MgFeSnF6 (space group #5) was studied in r2SCAN+U, where its mean atomic volume equals 14.2 Å3/atom. Within DFT (r2SCAN), Ti2Ni9Sn (space group #123) is found to have a mean atomic volume of 11.8 Å3/atom. Within r2SCAN+rVV10, SrScInBr6 (space group #163) is found to have a mean atomic volume of 35.0 Å3/atom. Ra3GaN3 (space group #176) was studied in r2SCAN+rVV10, where its mean atomic volume equals 24.5 Å3/atom. Y2RuGa (space group #123) was studied in DFT (r2SCAN), where its mean atomic volume equals 21.3 Å3/atom. Within r2SCAN+U, RbCoO2 (space group #122) is found to have a mean atomic volume of 16.1 Å3/atom. Within r2SCAN+rVV10, CsDyZnSe3 (space group #63) is found to have a mean atomic volume of 29.5 Å3/atom. Experimentally, it has a volume of 29.59 Å³/atom (153 K, diffraction). C11H12O4 (space group #2) was studied in r2SCAN+rVV10, where its mean atomic volume equals 8.7 Å3/atom. Within DFT (r2SCAN), MnIrSi (space group #62) is found to have a mean atomic volume of 14.2 Å3/atom. Within DFT (r2SCAN), Gd2SnS5 (space group #55) is found to have a mean atomic volume of 21.2 Å3/atom. Measurements on it find a volume of 20.85 Å³/atom (293 K, diffraction). HfCuSn2 (space group #129) was studied in DFT (r2SCAN), where its mean atomic volume equals 19.7 Å3/atom. KAg2VCl6 (space group R3) was studied in r2SCAN+U+rVV10, where its mean atomic volume equals 24.5 Å3/atom. Within DFT (r2SCAN), Fe13Pt3 (space group #38) is found to have a mean atomic volume of 12.7 Å3/atom. Within DFT (r2SCAN), Ba4GeP (space group P4/mmm) is found to have a mean atomic volume of 40.3 Å3/atom. C10H20O7 (space group #2) was studied in r2SCAN+rVV10, where its mean atomic volume equals 7.2 Å3/atom. Within DFT (r2SCAN), ErTiSi (space group #129) is found to have a mean atomic volume of 20.1 Å3/atom. C8H5BrN2S (space group P-1) was studied in r2SCAN+rVV10, where its mean atomic volume equals 11.6 Å3/atom. Experimentally, it has a volume of 12.42 Å³/atom (291 K, diffraction). KAgSeO4 (space group #159) was studied in DFT (r2SCAN), where its mean atomic volume equals 17.8 Å3/atom. Bi(NO3)3 (space group P21/c) was studied in r2SCAN+rVV10, where its mean atomic volume equals 12.8 Å3/atom. Within DFT (r2SCAN), ScNiAs (space group #62) is found to have a mean atomic volume of 15.2 Å3/atom. Within DFT (r2SCAN), Rb2Zn3AcF12 (space group #166) is found to have a mean atomic volume of 15.3 Å3/atom. Within DFT (r2SCAN), Ta2MnB2 (space group #71) is found to have a mean atomic volume of 11.3 Å3/atom. Mg2In (space group #2) was studied in DFT (r2SCAN), where its mean atomic volume equals 22.5 Å3/atom. Ba8Sr (space group Cmcm) was studied in DFT (r2SCAN), where its mean atomic volume equals 65.8 Å3/atom. C14H18N4O12Zn (space group #2) was studied in r2SCAN+rVV10, where its mean atomic volume equals 8.9 Å3/atom. Rb2LaYTe4 (space group #10) was studied in r2SCAN+rVV10, where its mean atomic volume equals 38.6 Å3/atom. Within DFT (r2SCAN), Pd2Bi2Te (space group #36) is found to have a mean atomic volume of 23.8 Å3/atom. Within r2SCAN+rVV10, PbIn2NpCl8 (space group P2/m) is found to have a mean atomic volume of 31.2 Å3/atom. CeFeI6 (space group #162) was studied in r2SCAN+U+rVV10, where its mean atomic volume equals 39.8 Å3/atom. Within r2SCAN+rVV10, Ag2HgICl3 (space group #8) is found to have a mean atomic volume of 25.6 Å3/atom. V5Ni (space group #65) was studied in DFT (r2SCAN), where its mean atomic volume equals 12.8 Å3/atom. Within DFT (r2SCAN), Mn3CAs (space group Cmcm) is found to have a mean atomic volume of 12.3 Å3/atom.